Simulation summary

LDA run on Ga2CS (#156) finished: computed energy gap = 1.08 eV
revPBE+D3 run on In2Ga6Se5S3 (P3m1), -2.25% biaxial strain in the (0001) plane finished: computed energy gap = 1.24 eV
GGA-PBE run on Zr3HfO8 (P-4m2) finished: computed energy gap = 4.18 eV
LDA run on ScGaO3 (#155) finished: computed energy gap = 3.59 eV
LDA run on wurtzite aluminum antimonide finished: computed energy gap = 0.98 eV; vs experiment: AlSb (F-43m): band gap 1.6 eV
GGA-PBEsol run on geikielite (magnesium titanate), at p = 2.5 GPa finished: computed energy gap = 3.62 eV; vs experiment: MgTiO3 (R-3) at ambient pressure: band gap 3.7 eV (298 K)
LDA run on AlB7P8 (#44) (remark: doubtful: the gap is so narrow that the bands may be crossed or inverted) finished: computed energy gap = 0.06 eV
B3LYP run on marcasite-type ruthenium diantimonide, under biaxial strain of +1% in the (001) plane finished: computed energy gap = 1.09 eV; vs experiment: unstrained RuSb2 (orthorhombic marcasite-type, Pnnm): band gap 0.29 eV (single crystal, electrical resistivity)
HSE06@PBE run on LaLuO3 (lanthanum lutetium oxide) (#156), under biaxial strain of +0.75% in the (0001) plane finished: computed energy gap = 6.03 eV; vs experiment: LaLuO3 (Pnma): optical gap 5.6 eV (at an unstated temperature, on a single crystal)
r²SCAN+D3(BJ) run on Li2Mg3As2Se (#123) finished: computed energy gap = 0.00 eV
LDA (VWN) run on MnP-type platinum monogermanide (#62), under uniaxial strain of +2% in the [010] direction finished: computed energy gap = 0.00 eV; vs experiment: unstrained PtGe (Pnma): band gap 0 eV (a metal, no gap)
HSEsol run on SnSe (tin selenide) (#225), in the unit cell of GeSe finished: computed energy gap = 0.00 eV; vs experiment: unstrained SnSe (orthorhombic distorted rocksalt): band gap 0.9 eV
HSE06 run on W2MoSi6 (#21), under biaxial strain of +1% in the (001) plane finished: computed energy gap = 0.30 eV
HSE06@PBE run on CdZn2S3 (#156), +1.6% biaxial (0001) strain at constant perpendicular cell length finished: computed energy gap = 2.46 eV
GGA-PBEsol run on InAl2P2As (#156) finished: computed energy gap = 1.27 eV
PBE0 run on In2AlN3 (#156) finished: computed energy gap = 1.84 eV
HSE06@PBE run on In2GaAl2P5 (#8), under biaxial strain of -1% in the (010) plane finished: computed energy gap = 2.31 eV
r²SCAN run on ZrTi3Si4 (Pmc21), Pmc21 order with 30% unlike pairs finished: computed energy gap = 0.00 eV
HSE06 run on NiF2 (P42/mnm), on the lattice of VF2 finished: computed energy gap = 5.54 eV; vs experiment: unstrained NiF2 (P42/mnm): band gap 9.0 eV
WC run on YScAl2O6 (#164), under biaxial strain of +2.4% in the (10-10) plane finished: computed energy gap = 3.71 eV
HSE06@PBE run on CaZn5O6 (P31m) finished: computed energy gap = 2.87 eV
AM05 run on InSe (indium monoselenide) (#58) (remark: doubtful: it relaxed to a cell whose proportions differ from the given one's by over 8%) finished: computed energy gap = 0.42 eV; vs experiment: InSe (phase not stated): band gap 1.2 eV (direct, bulk)
GGA-PBEsol run on Sb2B3N5 (#160), in the unit cell of In2B3N5 finished: computed energy gap = 0.00 eV
HSE06 run on ordered Cd0.5Zn0.5S (#187) finished: computed energy gap = 0.80 eV
r²SCAN run on Si2GeC (#8), under uniaxial strain of +2% in the [010] direction finished: computed energy gap = 0.00 eV
GW (G0W0@PBEsol) run on ordered Mg0.25Zn0.75O (#25), under biaxial strain of +1.5% in the (001) plane finished: computed energy gap = 2.34 eV; vs experiment: Mg0.25Zn0.75O (alloy, P63mc): band gap 3.83 eV (film, optical absorption)
r²SCAN run on Cd2Mg2ZnTe5 (#160) finished: computed energy gap = 1.55 eV
HSE06@PBE run on SnO2 (tin dioxide) (#20) finished: computed energy gap = 3.68 eV; vs experiment: SnO2 (rutile, P42/mnm): band gap 3.8 eV (powder, UV-vis-NIR diffuse reflectance)
GW (G0W0@PBEsol) run on HfSi3O8 (#65) finished: computed energy gap = 5.60 eV
HSE06@PBE run on cubic perovskite strontium stannate finished: computed energy gap = 3.13 eV; vs experiment: SrSnO3 (Pnma): band gap 3.9 eV (powder, 295 K, UV-Vis-NIR reflectance)
HSE06@PBE run on Tl2CO3 (C2/m), +4.5% biaxial strain in the (010) plane finished: computed energy gap = 3.57 eV
rVV10 run on SnHfS4 (#156) finished: computed energy gap = 0.94 eV